Calculations on the (0 0 1) surface of CdSb (cadmium antimonide) (Pbca) (8.5 Å thick layer) with r²SCAN yield a computed smallest direct gap of 1.050 eV.
With GGA-PBEsol, we obtain for cubic strontium stannate a volume of 13.3 Å³/atom. As measured, SrSnO3 (Pnma) has a volume of 13.13 Å³/atom (diffraction).
With GGA-PBEsol, we obtain for an I(Se) center (site 1 of 3) in a sheet of As₂Se₃ (arsenic triselenide) (5.56% I doping) (remark: doubtful) a work function of 4.38 eV.
With GGA-PBE, we obtain for Al₆P₂As₃Sb (Cm) a formation energy of -0.46 eV/atom.
With GGA-PBEsol, we obtain for ordered Mg₀.₂₅Zn₀.₅Cd₀.₂₅O (Pm) a volume of 12.9 Å³/atom.
With GGA-PBE, we obtain for the (101̄0) AlTaTiC surface (P3̄m1) (8.0 Å thick layer) a surface energy of 2.75 J/m2.
Calculations on Y₃LaO₆ (P3m1) with SevenNet-0 (machine-learned potential) yield a volume of 14.6 Å³/atom.
Calculations on the (0 0 1) surface of MnSe (manganese selenide) (Fm3̄m) (5.2 Å thick layer) with GGA-PBEsol (remark: not the ground state) yield a magnetic moment of 2.32 μB/atom.
With rev-vdW-DF2, we obtain for a sheet of CdMnCl4 (C2/m) (1 layer) (remark: doubtful) an electron effective mass of 1.16 m_e.
With GLLB-SC, we obtain for GaBN₂ (R3m) a computed smallest direct gap of 4.863 eV.
With rev-vdW-DF2, we obtain for GeSb₂S₄ (R3m) a computed widest gap near the Fermi level of 0.201 eV and a computed gap between filled and empty levels of 0.201 eV.
With GGA-PBE, we obtain for the (111) surface of LiAu3 (Pm-3m) (6.9 Å film) a work function of 4.64 eV.
Calculations on a Si(P) center in NbP (niobium phosphide) (I4₁md) (on 1 of 18 sublattice sites) with r²SCAN (remark: doubtful: it includes the strain energy of another functional's geometry) yield a substitution energy of 1.68 eV.
With GGA-PBEsol, we obtain for a neutral Co(Al) center (8-fold site) in Al₄Co₃Ru (P4/mmm) (supercell of 32 atoms) a mean outward shift of the defect site's first shell of neighbours of -0.019 Å and a largest shift of a host atom of 0.039 Å.
Calculations on the (1 0 0) AlIn₂As₃ surface (I4̄m2) (4.3 Å thick layer) with GGA-PBE yield a computed smallest direct gap of 1.540 eV.
With r²SCAN, we obtain for the (0 1 0) Cu₂Pt surface (P2₁/m) (4.0 Å thick layer) a work function of 4.78 eV.
Calculations on a neutral Nᵢ center in CuCs₂F₆ (Fm3̄m) (36-atom cell, μ_i = μ_i(pure element)) with GGA-PBEsol yield a formation energy of 0.50 eV.
With PET-OMat-S (machine-learned potential), we obtain for a neutral Ti vacancy in TiAl3 (C2/m) (24-atom cell, Ti-rich) a formation energy of 2.04 eV.
With GGA-PBE, we obtain for ordered Ta₀.₅Nb₀.₅C (P6̄m2) (remark: without LO-TO splitting) a highest zone-center phonon of 673 cm-1.
With GGA-PBEsol, we obtain for alpha-LiSiNO a computed smallest direct gap of 5.314 eV.
With PBE0@PBE, we obtain for a 2D form of α-germanium monosulfide (1L) an electron affinity of 2.69 eV. When GeS (Pnma) is measured, the electron affinity is 4.11 eV (photoemission ionisation energy minus band gap).
Calculations on the (0 0 1) ordered Hf₀.₇₅Ti₀.₂₅O₂ surface (Immm) (10.0 Å thick layer) with DFT-LDA yield an electron affinity of 5.60 eV.
Calculations on the (0 1 0) ordered Ga₀.₅Al₀.₅N surface (Pmc2₁) (16.5 Å thick layer) with GGA-PBEsol yield an ionization potential of 5.82 eV.
With DFT-LDA, we obtain for a 2D form of BiSbSTe₂ (R3m) (3-layer slab) (remark: doubtful) an ionization potential of 5.04 eV.
With B3PW91, we obtain for ordered PbTe₀.₇₅S₀.₂₅ (Pm3̄m) (remark: doubtful: it includes the strain energy of another functional's geometry) an energy of mixing from PbS and PbTe in the Fm-3m structure of 62.49 meV/atom.
With r²SCAN, we obtain for MnVO3 (R3c) a magnetic moment of 1.20 μB/atom.
With GGA-PBE, we obtain for the (110) surface of PdF4 (I41md) (9.3 Å film) a surface energy of 0.84 J/m2.
Calculations on the (0 1 0) marcasite-type copper diselenide surface (12.5 Å thick layer) with GGA-PBE yield a density of states within about 0.2 eV of the Fermi level of 0.525 states/eV per atom.
Calculations on the (0 0 1) orthorhombic chromium monoboride surface (14.5 Å thick layer) with r²SCAN (remark: doubtful) yield a magnetic moment of 0.15 μB/atom.
Calculations on ordered In₂.₅Al₀.₅NSb₂ (Pm) with r²SCAN yield a lattice constant a of 7.382 Å, a lattice constant b of 4.163 Å and a lattice constant c of 10.27 Å.
With vdW-DF-cx, we obtain for ordered IrSi₀.₂₅Ge₀.₇₅ (R3) (remark: doubtful: the average over energy may be far from the value at the Fermi level itself, and can even change the other way) a density of states within about 0.4 eV of the Fermi level of 0.206 states/eV per atom.
With GGA-PBEsol, we obtain for the (112̄0) InScO₃ surface (R3c) (10.8 Å thick layer) a mean distance to the nearest neighbour of 2.045 Å, a distance between the film's outermost nuclei of 10.04 Å and a shortest distance between two atoms of 1.908 Å.